With r2SCAN, we obtain for BeCO3 (beryllium carbonate) (I-4, No. 82) (remark: without LO-TO splitting) a highest zone-center phonon of 1698 cm-1.

Calculations on Nb2S5 (P21/m) with r2SCAN yield a magnetic moment of 0.0 μB/atom.

With PBE, we obtain for Cs2AuI (R-3m, No. 166) a density of 4.37 g/cm³, an energy above competing phases of 7 meV/atom and a cohesive energy of 2.39 eV/atom.

Calculations on YMgAu (P-62m, No. 189) with r2SCAN yield a shear modulus of 24 GPa and a Young's modulus of 66 GPa.

Calculations on BaMn3O4 (Cm) with r²SCAN+U yield a density of 5.30 g/cm³ and an energy above competing phases of 93 meV/atom.

Calculations on Rb5(AsO4)(ClO4)2 (R3m, No. 160) with r²SCAN+rVV10 yield a calculated band gap of 3.7 eV.

Calculations on Rb2CrO3 (Cmcm) with r²SCAN+U yield a largest atomic moment of 1.42 μB, a magnetisation of 0.00 T and a lead of parallel spins over the best other order of -49 meV per magnetic atom.

Calculations on YRu2Ge2 (I4/mmm, No. 139) with r2SCAN yield a magnetic moment of 0.0 μB/atom.

Calculations on RbSrBr3 (Cmcm, No. 63) with HSE06 yield a calculated least direct gap of 5.66 eV.

With an optimally tuned hybrid (PBE-based, with a spin-orbit correction), we obtain for LaScTeSe2 (Pnma, No. 62) a calculated excess of the least direct gap over the band gap, by the optimally tuned hybrid of 0.00 eV.

With r2SCAN, we obtain for M-type ytterbium tantalate a volume of 12 Å³/atom. Measurements on YbTaO4 (C2/c) find a volume of 11.89 Å³/atom (diffraction).

Calculations on CaMnO3 (Pm-3m) with r²SCAN+U yield a formation energy of -2.5 eV/atom. When CaMnO3 (Pnma) is measured, the formation enthalpy is -1238 kJ/mol (powder).

Calculations on Ti2CoH6 (Fm-3m, No. 225) with r2SCAN yield a volume of 7 Å³/atom.

With r²SCAN+D4, we obtain for LiBC2O6 (C2) a density of 2.54 g/cm³ and an energy above competing phases of 69 meV/atom.

With PBE, we obtain for PrRu3B2 (P6/mmm, No. 191) a formation energy of -0.4 eV/atom.

With r2SCAN, we obtain for Cs2AgFeF6 (Fm-3m, No. 225) a formation energy of -2.6 eV/atom.

With r2SCAN, we obtain for Ti4RuB2 (Cmmm, No. 65) a magnetic moment of 0.0 μB/atom.

With r2SCAN, we obtain for MoPt2-type VPt2 (Immm, No. 71) a formation energy of -0.6 eV/atom. When it is measured, the formation enthalpy is -111.6 kJ/mol (direct synthesis calorimetry at 1473 K).

With r2SCAN, we obtain for CuAl2Cr3Se8 (R3m, No. 160) a density of 5.20 g/cm³, an energy above competing phases of 7 meV/atom and a cohesive energy of 3.84 eV/atom.

Calculations on FeRh3 (Pm-3m) with PBE yield a density of 11.10 g/cm³, an energy above competing phases of -23 meV/atom, a cohesive energy of 5.58 eV/atom and a states at Fermi level of 1.12 per eV per atom.

With HSEsol, we obtain for NaMgSb (P4/nmm, No. 129) a volume of 27 Å³/atom. In the lab, NaMgSb (P4/nmm) shows a volume of 27.57 Å³/atom (diffraction).

Calculations on Ca3(CN2)Te2 (C2/m) with HSE06 yield a calculated least direct gap of 2.26 eV.

Calculations on CsLiCd2Te3 (P2221, No. 17) with r²SCAN+rVV10 yield a density of 5.22 g/cm³, an energy above competing phases of 53 meV/atom and a cohesive energy of 2.65 eV/atom.

With r2SCAN, we obtain for NaCu2VSe4 (P-42m, No. 111) a magnetic moment of 0.0 μB/atom.